K2Ti4O9 (C2/m): calculated and measured properties

Band gap. Calculations give 5.80 eV with DD-r²SCANH, 3.71 eV with r²SCAN+U, 3.59 eV with r²SCAN+D3(BJ), 3.17 eV with DFT-PBEsol, 3.19 eV with DFT (LDA), 6.63 eV with DD-RSH-CAM, 3.57 eV with DFT-r2SCAN, 3.58 eV with r²SCAN+rVV10, 3.70 eV with mBEEF, 3.37 eV with OFR2, 3.97 eV with TASK, 4.82 eV with DFT-HSE06, 3.25 eV with AM05 and 5.33 eV with GW (G0W0 from r²SCAN). Measurements give 3.54 eV (optical absorption edge).